Simulation summary

According to DFT-r2SCAN, NbIr in Pmma has an enthalpy of formation of -0.56 eV/atom. According to r²SCAN+rVV10, TiSb₂ in I4/mcm has an enthalpy of formation of -0.45 eV/atom. At the r²SCAN+rVV10 level, Mg₃CdTe₄ in P6₃/mmc shows an enthalpy of formation of -0.84 eV/atom. At the r²SCAN+rVV10 level, RhIn31Sb32 in Cm shows an enthalpy of formation of -0.16 eV/atom. According to DFT-r2SCAN, MgPa₂O₆ in P3̄1m has an enthalpy of formation of -3.42 eV/atom. According to DFT-r2SCAN, LiHg₂GaSe₄ in Pna2₁ has an enthalpy of formation of -0.65 eV/atom. According to r²SCAN+rVV10, Ru3Ga2Sb5 in I4/mmm has an enthalpy of formation of -0.16 eV/atom. According to r²SCAN+rVV10, Al₂SbAs in P3m1 has an enthalpy of formation of -0.37 eV/atom. According to DFT-r2SCAN, NbRh₃Ga₂ in P4/mmm has an enthalpy of formation of -0.69 eV/atom. According to DFT-r2SCAN, PdPt₃Pb₄ in P6̄2m has an enthalpy of formation of -0.11 eV/atom. At the DFT-r2SCAN level, CsPt₃In₄ in P4/mmm shows an enthalpy of formation of -0.42 eV/atom. At the DFT-r2SCAN level, La₁₂Cu₁₁AuO₃₆ in P1̄ shows an enthalpy of formation of -2.23 eV/atom. At the r²SCAN+rVV10 level, wurtzite BP in P63mc shows an enthalpy of formation of -0.48 eV/atom. As measured, BP (cubic, F-43m) has a formation enthalpy of -115.5 kJ/mol (298 K). According to r²SCAN+U, Sr₂CoMoO₆ in C2/m has an enthalpy of formation of -2.50 eV/atom. In the lab, Sr2CoMoO6 (I4/m) shows a formation enthalpy of -2.511 eV/atom (powder, 298.15 K, drop solution calorimetry). At the r²SCANh level, Cs6AlSb3 in P63/mmc shows an enthalpy of formation of -0.59 eV/atom. According to DFT-r2SCAN, Cu₂SiO₃ in Pnma has an enthalpy of formation of -1.62 eV/atom. According to DFT-r2SCAN, CsRb₂Sc₂AlF₁₂ in P1̄ has an enthalpy of formation of -3.82 eV/atom. At the DFT-r2SCAN level, MgScAlO₄ in P2/m shows an enthalpy of formation of -3.41 eV/atom. According to r²SCAN+rVV10, AlGe₂AsO₈ in Immm has an enthalpy of formation of -2.06 eV/atom. At the DFT-HSE06 level, Be₂Al₅Si₂As₉ in C222 shows an enthalpy of formation of -0.45 eV/atom. At the r²SCAN+rVV10 level, GeNb2Te4 in P21/c shows an enthalpy of formation of -0.55 eV/atom. At the DFT-r2SCAN level, ScHf₃TiMoN₆ in C2 shows an enthalpy of formation of -1.74 eV/atom. According to DFT-r2SCAN, W2Ge in P4/nmm has an enthalpy of formation of 0.07 eV/atom. According to DFT-r2SCAN, perovskite-type YRh₃B has an enthalpy of formation of -0.83 eV/atom.